When Cd4Hg2SeTe5 (P3m1, No. 156) ((0001) in-plane biaxial strain of -1.2%) is calculated with MACE-MPA-0 (machine-learned potential), the E(ε) − E(0) is 2.182 meV atom⁻¹ and the average of the two in-plane principal stresses (tension taken as positive) is -0.824 GPa.

When ScLuY2O6 (I-42m, No. 121) is calculated with GGA-PBE (remark: doubtful), the m_h* (harmonic average over directions) is 1.207 m₀.

We ran BLYP on Ti3WIrCu5 (Amm2, No. 38) and found that its formation energy per atom is -0.1 eV per atom.

We ran GGA-PBEsol on CsRbCl2 (P-3m1, No. 164) and found that its a-axis lattice constant is 4.624 Å, its length of lattice vector c is 8.180 Å, its ρ_calc is 3.172 g cm⁻³, its ⟨d_NN⟩ is 3.331 Å, its shortest bond length from Rb to its first coordination sphere is 3.298 Å and its longest Rb–neighbour distance in the first coordination sphere is 3.298 Å.

We ran GGA-PBEsol on LaTa3O9 (C2/m) (-0.8% uniaxial strain along [001]) and found that its a-axis lattice constant is 16.62 Å, its unit-cell edge length b is 5.552 Å, its length of lattice vector c is 9.595 Å, its ρ_calc is 7.526 g cm⁻³, its ⟨d_NN⟩ is 2.001 Å and its shortest bond length from La to its first coordination sphere is 2.605 Å.

We ran GFN1-xTB (tight binding) on B5NP4 (Cm, No. 8) and found that its volume is 11 A^3/atom.

When MgCdZn2O4 (P1, No. 1) is calculated with MACE-MPA-0 (machine-learned potential), the volume is 14 A^3/atom.

When AuScO2 (R-3m, No. 166) is calculated with PW91, the formation energy per atom is -2.4 eV per atom.

When Ti5CoSb2 (I4/mcm, No. 140) ((100) in-plane biaxial strain of -1.5%) is calculated with GGA-PBE, the length of lattice vector c is 4.991 Å, the ρ_calc is 6.579 g cm⁻³, the ⟨d_NN⟩ is 2.586 Å, the shortest bond length from Co to its first coordination sphere is 2.495 Å, the longest Co–neighbour distance in the first coordination sphere is 2.564 Å and the out-of-plane strain ε_⊥ for the (100) orientation is 1.246 %.

When Pd3Ni3GeSi2 (Pm, No. 6) (+3% [100] uniaxial strain, lateral dimensions fixed) is calculated with PET-OMat-S (machine-learned potential), the E(ε) − E(0) is 7.334 meV atom⁻¹ and the uniaxial tensile stress (negative in compression) is 5.907 GPa.

When CoFe (Cmmm, No. 65) (ε_[001] = +2.25%, uniaxial) is calculated with GGA-PBEsol, the theoretical energy gap is 0.0 eV. In the lab, unstrained CoFe (phase not stated) shows a band gap of 0 eV (metallic, no gap).

When Mg2Cd2P2BrCl (C2, No. 5) (ε_[010] = +0.5%, uniaxial) is calculated with GGA-PBE, the volume is 29 A^3/atom.

We ran GGA-PBE on Ruddlesden–Popper Sr3Ti2O7 ((001) in-plane biaxial strain of +1%) and found that its m_h* (harmonic average over directions) is 1.448 m₀, its E(ε) − E(0) is 2.064 meV atom⁻¹ and its average of the two in-plane principal stresses (tension taken as positive) is 2.555 GPa.

We ran DFT-LDA on MnCoPtNi (Pmmm, No. 47) ((001) in-plane biaxial strain of +1.5%) (remark: doubtful) and found that its volume is 12 A^3/atom.

When antiperovskite Cr3GaN is calculated with r2SCAN meta-GGA (remark: doubtful: it includes the strain energy of another functional's geometry), the formation energy per atom is -0.1 eV per atom.

We ran GGA-PBEsol on HfTiN2 (P3m1, No. 156) (ε_[1-100] = +1%, uniaxial) and found that its a-axis lattice constant is 3.116 Å, its length of lattice vector c is 14.95 Å, its ρ_calc is 10.14 g cm⁻³, its ⟨d_NN⟩ is 2.167 Å, its shortest bond length from N to its first coordination sphere is 2.124 Å and its longest N–neighbour distance in the first coordination sphere is 2.241 Å.

When SrGa2HfO6 (Imm2) is calculated with GGA-PBEsol (remark: doubtful), the m_h* (harmonic average over directions) is 1.458 m₀.

We ran GFN1-xTB (tight binding) on zinc-blende BP (F-43m, No. 216) and found that its volume is 12 A^3/atom. Measurements on it find a volume of 11.68 Å³/atom (diffraction).

When rock-salt CaS (Fm-3m, No. 225) (biaxially strained by +1.5% in the (001) plane, cell otherwise fixed) is calculated with r2SCAN meta-GGA, the m_h* (harmonic average over directions) is 0.537 m₀.

When orthorhombic tridymite (SiO2) (C2221) (-0.75% uniaxial strain along [100]) is calculated with non-SCC DFTB (tight binding), the E(ε) − E(0) is 0.110 meV atom⁻¹ and the uniaxial tensile stress (negative in compression) is -0.339 GPa.

When beta-InGaO3 ((010) in-plane biaxial strain of +3%) is calculated with GGA-PBEsol, the a-axis lattice constant is 13.39 Å, the unit-cell edge length b is 3.174 Å, the length of lattice vector c is 6.200 Å, the ρ_calc is 5.988 g cm⁻³, the ⟨d_NN⟩ is 1.923 Å and the shortest bond length from Ga to its first coordination sphere is 1.855 Å.

When CaPbHfTiO6 (P-42c, No. 112) is calculated with MACE-MPA-0 (machine-learned potential), the maximum phonon frequency at Γ (simulation cell) is 823.1 cm-1 and the energy per atom referenced to the I-4 atomic arrangement is 9.529 meV atom⁻¹.

We ran GGA-PBE on TiPt2Pd (P4mm, No. 99) (with the lattice vectors of TiCo2Pd) (remark: doubtful) and found that its D(E) averaged from about 0.2 eV below to about 0.2 eV above E_F is 0.971 states/eV per atom and its largest local magnetic moment (spin contribution) is 0.204 μB.

When Pt3Al7 (Im-3m) (-3% biaxial strain in the (110) plane, other dimensions held) is calculated with MEAM (force field) (remark: doubtful: the cells may differ in a second way, such as a distortion that only some of them made, so their differences needn't come from the stated change), the E(ε) − E(0) is -79.80 meV atom⁻¹ and the average of the two in-plane principal stresses (tension taken as positive) is -2.777 GPa.